Calculated properties

tetragonal HfTiSi<sub>2</sub> [P4/mmm]
functional: LDA
density of states within about 0.2 eV of the Fermi level: 0.274 states/eV per atom
mean Fermi velocity: 3.329 10⁵ m/s

tetragonal TiTaCN [P4/mmm], at the lattice parameters of TiHfCN
functional: PW91
density of states within about 0.2 eV of the Fermi level: 0.370 states/eV per atom
mean Fermi velocity: 7.497 10⁵ m/s

TiCu [P4/mmm], on the lattice of TiGa
functional: r²SCAN
density of states within about 0.2 eV of the Fermi level: 0.853 states/eV per atom
mean Fermi velocity: 4.432 10⁵ m/s
spin polarisation near the Fermi level: 15.54 %
largest spin moment on one atom: 0.741 μB

hcp Mg [P63/mmc]
functional: PW91
density of states within about 0.2 eV of the Fermi level: 0.378 states/eV per atom
mean Fermi velocity: 9.965 10⁵ m/s
Drude plasma energy (mean over directions): 7.752 eV
Drude plasma energy (in the basal plane): 7.538 eV
Drude plasma energy (along c): 8.163 eV
resistivity times mean free path, ρλ (mean over directions): 9.431 10⁻¹⁶ Ω m²

tetragonal RhCuAl<sub>2</sub> [P4/mmm]
functional: GGA-PBE
density of states within about 0.2 eV of the Fermi level: 0.309 states/eV per atom
mean Fermi velocity: 7.157 10⁵ m/s

tetragonal HfNbC<sub>2</sub> [I4<sub>1</sub>/amd], at the lattice parameters of HfZrC<sub>2</sub>
functional: LDA
density of states within about 0.2 eV of the Fermi level: 0.295 states/eV per atom

hcp Sc [P63/mmc]
functional: PW91
density of states within about 0.2 eV of the Fermi level: 1.998 states/eV per atom
mean Fermi velocity: 2.288 10⁵ m/s

ZrVC2 [R-3m]
functional: GGA-PBEsol
density of states within about 0.2 eV of the Fermi level: 0.432 states/eV per atom
mean Fermi velocity: 4.094 10⁵ m/s
Drude plasma energy (mean over directions): 4.505 eV
Drude plasma energy (in the basal plane): 4.167 eV
Drude plasma energy (along c): 5.116 eV
resistivity times mean free path, ρλ (mean over directions): 11.31 10⁻¹⁶ Ω m²

fcc Al, (110) plane strained biaxially by -0.5%
functional: RPBE
density of states within about 0.2 eV of the Fermi level: 0.412 states/eV per atom
mean Fermi velocity: 14.36 10⁵ m/s
Drude plasma energy (mean over directions): 12.47 eV
resistivity times mean free path, ρλ (mean over directions): 5.045 10⁻¹⁶ Ω m²
lab value: unstrained Al (Fm-3m): plasma energy = 15.2 eV (from fit of measured dielectric function to free-electron model, optical), product of resistivity and mean free path = 7.6 10⁻¹⁶ Ω m² (single crystal, by Fuchs' model, residual resistivity against thickness)

heazlewoodite (Ni<sub>3</sub>S<sub>2</sub>)
functional: LDA
density of states within about 0.2 eV of the Fermi level: 0.363 states/eV per atom

rhombohedral NaTaP<sub>2</sub> [R-3m]
functional: r²SCAN
density of states within about 0.2 eV of the Fermi level: 0.252 states/eV per atom
mean Fermi velocity: 5.533 10⁵ m/s

cubic LiRhGa<sub>2</sub> [Fm-3m]
functional: LDA (VWN)
density of states within about 0.2 eV of the Fermi level: 0.390 states/eV per atom
mean Fermi velocity: 8.111 10⁵ m/s

L12 ScPd<sub>3</sub> [Pm-3m]
functional: GGA-PBE
density of states within about 0.2 eV of the Fermi level: 0.647 states/eV per atom
mean Fermi velocity: 3.666 10⁵ m/s

B2 CuPd
functional: GGA-PBEsol
remark: doubtful
density of states within about 0.2 eV of the Fermi level: 0.716 states/eV per atom

NbSiAs [P4/nmm], +1% biaxial strain in the (001) plane
functional: r²SCAN
density of states within about 0.2 eV of the Fermi level: 0.217 states/eV per atom
Drude plasma energy (mean over directions): 2.075 eV
Drude plasma energy (in the basal plane): 2.092 eV
Drude plasma energy (along c): 2.039 eV
resistivity times mean free path, ρλ (mean over directions): 53.03 10⁻¹⁶ Ω m²
resistivity times mean free path, ρλ (in the basal plane): 50.29 10⁻¹⁶ Ω m²

CsCl-type AgCd, at 6 gigapascals
functional: GGA-PBE
density of states within about 0.2 eV of the Fermi level: 0.239 states/eV per atom
mean Fermi velocity: 14.84 10⁵ m/s
Drude plasma energy (mean over directions): 9.440 eV
resistivity times mean free path, ρλ (mean over directions): 8.637 10⁻¹⁶ Ω m²

hexagonal close-packed Sn
functional: GGA-PBE
density of states within about 0.2 eV of the Fermi level: 0.536 states/eV per atom
mean Fermi velocity: 12.01 10⁵ m/s
energy relative to the diamond structure: 74.53 meV/atom

Nb [Im-3m]
functional: RPBE
density of states within about 0.2 eV of the Fermi level: 1.471 states/eV per atom
mean Fermi velocity: 5.758 10⁵ m/s

cubic LiRuAl<sub>2</sub> [Fm-3m]
functional: GGA-PBEsol
density of states within about 0.2 eV of the Fermi level: 0.382 states/eV per atom
mean Fermi velocity: 7.327 10⁵ m/s
shear modulus (Hill average): 65.14 GPa
Young's modulus (Hill average): 167.7 GPa
elastic constant C11: 172.8 GPa
elastic constant C12: 110.9 GPa

rock-salt ScS [Fm-3m], (111) plane strained biaxially by +1%
functional: RPBE
density of states within about 0.2 eV of the Fermi level: 0.573 states/eV per atom
mean Fermi velocity: 6.776 10⁵ m/s
Drude plasma energy (mean over directions): 6.255 eV
Drude plasma energy (in the basal plane): 6.252 eV
Drude plasma energy (along c): 6.261 eV
resistivity times mean free path, ρλ (mean over directions): 9.095 10⁻¹⁶ Ω m²

cubic CaSi<sub>2</sub> [Fm-3m]
functional: WC
density of states within about 0.2 eV of the Fermi level: 0.425 states/eV per atom
mean Fermi velocity: 6.140 10⁵ m/s

tetragonal NaSnSi [P4/nmm], at the lattice parameters of NaAlSi
functional: r²SCAN
density of states within about 0.2 eV of the Fermi level: 0.411 states/eV per atom
Drude plasma energy (mean over directions): 5.481 eV
Drude plasma energy (in the basal plane): 6.083 eV
Drude plasma energy (along c): 4.013 eV
resistivity times mean free path, ρλ (mean over directions): 13.45 10⁻¹⁶ Ω m²
resistivity times mean free path, ρλ (in the basal plane): 11.38 10⁻¹⁶ Ω m²

hexagonal NiSb [P6<sub>3</sub>/mmc], at the lattice parameters of NiAs
functional: GGA-PBE
density of states within about 0.2 eV of the Fermi level: 0.326 states/eV per atom
mean Fermi velocity: 8.845 10⁵ m/s
largest spin moment on one atom: 0.000 μB

NbWGe4 [P4/mmm]
functional: LDA (VWN)
density of states within about 0.2 eV of the Fermi level: 0.310 states/eV per atom